{"formula": "CuAl", "sg": "R-3m, No. 166", "case": "+1.5% uniaxial strain along [0001]", "xc": "AM05", "computed E_gap [eV]": 0.0, "measured": "unstrained CuAl (body-centered orthorhombic): band gap 0 eV (metallic, no gap)"}
{"formula": "TaZrSi2", "sg": "Amm2, No. 38", "xc": "DFT (PBE)", "computed E_gap [eV]": 0.0}
{"formula": "ordered Sc0.5In0.5N", "sg": "R-3m, No. 166", "case": "+3% uniaxial strain along [0001], other dimensions held", "xc": "GW (G0W0 from PBE)", "computed E_gap [eV]": 2.3}
{"formula": "lacunar spinel AlMo4S8", "sg": "F-43m, No. 216", "case": "at 4.5 GPa", "xc": "DFT (r2SCAN)", "computed E_gap [eV]": 0.0}
{"formula": "ordered Zr0.5Ti0.5O2", "sg": "I-4m2, No. 119", "case": "+3% uniaxial strain along [001], other dimensions held", "xc": "GW (G0W0 from PBEsol)", "computed E_gap [eV]": 3.8, "measured": "unstrained Zr0.5Ti0.5O2 (alloy, Pbcn): band gap 3.65 eV (diffuse reflectance at room temperature)"}
{"formula": "Ti2ZrS6", "sg": "P-3m1, No. 164", "case": "on the lattice of ZrSn2S6", "xc": "hybrid DFT (HSE06)", "remark": "doubtful: the step to a band edge, which was taken from another method's bands, may not hold here", "computed E_gap [eV]": 1.2}
{"formula": "TiSiC2", "sg": "Cm, No. 8", "case": "at 4 GPa", "xc": "HSEsol", "computed E_gap [eV]": 1.6}
{"formula": "CoNbSi", "sg": "P-62m, No. 189", "case": "+3.38% shear strain between [0001] and [1-100]", "xc": "DFT (PBEsol)", "computed E_gap [eV]": 0.0}
{"formula": "Al", "sg": "Fm-3m, No. 225", "xc": "PW91", "computed E_gap [eV]": 0.0, "measured": "band gap 0 eV (a metal, no gap)"}
{"formula": "FeB3N4", "sg": "P-6m2", "case": "at 1 GPa", "xc": "vdW-DF-cx", "computed E_gap [eV]": 0.0}
{"formula": "InAl7N4P4", "sg": "Cm, No. 8", "xc": "DFT (LDA)", "computed E_gap [eV]": 0.3}
{"formula": "S", "sg": "Pmma", "xc": "MS2", "computed E_gap [eV]": 0.0, "measured": "S (Fddd): band gap 2.65 eV (direct)"}
{"formula": "AlB3As4", "sg": "Imm2, No. 44", "case": "at 3 GPa", "xc": "r2SCAN+rVV10", "computed E_gap [eV]": 0.0}
{"formula": "ordered WS1.25Se0.75", "sg": "Pm, No. 6", "case": "Pm order with 45% unlike pairs", "xc": "hybrid DFT (HSE06)", "computed E_gap [eV]": 1.4}
{"formula": "GaInSSe", "sg": "P-6m2, No. 187", "case": "-3% uniaxial strain along [1-100], other dimensions held", "xc": "HSE06@PBE", "computed E_gap [eV]": 1.5}
{"formula": "KCdSb", "sg": "P4/nmm", "case": "+0.75% uniaxial strain along [110]", "xc": "r2SCAN+SOC", "remark": "doubtful: the gap is so narrow that the bands may be crossed or inverted", "computed E_gap [eV]": 0.0}
{"formula": "Ge2SiN4", "sg": "Cc, No. 9", "case": "-1.5% biaxial strain in the (001) plane", "xc": "PBE+D3", "computed E_gap [eV]": 2.7}
{"formula": "Nb2Se3", "sg": "P21/m, No. 11", "case": "-2.4% uniaxial strain along [100]", "xc": "DFT (r2SCAN)", "computed E_gap [eV]": 0.0, "measured": "unstrained Nb2Se3 (P21/m): band gap 0 eV (a metal, no gap)"}
{"formula": "MgCr2O4", "sg": "Fd-3m", "case": "-1.6% uniaxial strain along [111]", "xc": "DFT (PBEsol)", "remark": "not the ground state", "computed E_gap [eV]": 0.7, "measured": "MgCr2O4 (Fd-3m): optical gap 1.95 eV (nanostructure, diffuse reflectance)"}
{"formula": "monoclinic HfO2", "sg": "P21/c", "case": "+3% uniaxial strain along [100]", "xc": "DFT (PBEsol)", "computed E_gap [eV]": 3.8, "measured": "unstrained HfO2 (monoclinic, P21/c): band gap 5.8 eV"}
{"formula": "AlYO3", "sg": "R-3c, No. 167", "case": "+2% biaxial strain in the (0001) plane, other dimensions held", "xc": "rSCAN", "computed E_gap [eV]": 5.4}
{"formula": "InSe", "case": "2D form", "xc": "HSE06@PBE", "computed E_gap [eV]": 2.4}
{"formula": "Zr2HfS3Se3", "sg": "P3m1, No. 156", "case": "-4.5% uniaxial strain along [11-20], other dimensions held", "xc": "hybrid DFT (HSE06)", "computed E_gap [eV]": 0.7}
{"formula": "cubic BSb", "xc": "GW (G0W0 from PBE)", "computed E_gap [eV]": 1.1}
{"formula": "ordered W0.75Mo0.25S2", "sg": "P-6m2, No. 187", "case": "-1.5% biaxial strain in the (0001) plane", "xc": "DFT (LDA)", "computed E_gap [eV]": 0.8, "measured": "W0.75Mo0.25S2 (alloy, P63/mmc): optical gap 1.9 eV (1 layer, reflectance contrast at room temperature)"}
{"formula": "GaAlN2", "sg": "I41/amd", "case": "at 9 GPa", "xc": "DFT (PBE)", "computed E_gap [eV]": 2.1}
{"formula": "Zr3Si3N8", "sg": "P-6, No. 174", "xc": "DFT (LDA)", "computed E_gap [eV]": 2.0}
{"formula": "PtTiSi", "sg": "Pnma, No. 62", "xc": "HSEsol", "computed E_gap [eV]": 0.0}
{"formula": "ordered Mg0.5Zn0.5O", "sg": "P4/mmm, No. 123", "xc": "HSE06@PBE", "computed E_gap [eV]": 3.5, "measured": "Mg0.5Zn0.5O (alloy, P63mc): band gap 4.5 eV (film)"}
{"formula": "Pb6SSe3Te2", "sg": "Pm, No. 6", "case": "+1.5% uniaxial strain along [001]", "xc": "DFT (LDA)", "computed E_gap [eV]": 0.2}
{"formula": "ordered In0.4Ga0.6As", "sg": "Imm2, No. 44", "case": "-0.8% biaxial strain in the (001) plane", "xc": "DFT (LDA)", "computed E_gap [eV]": 0.0, "measured": "In0.4Ga0.6As (alloy, F-43m): band gap 0.9 eV (polycrystal, direct, n-type, extrapolated to 0 K, optical absorption)"}
{"formula": "BiBr", "sg": "C2/m, No. 12", "xc": "DFT (LDA)", "computed E_gap [eV]": 0.3}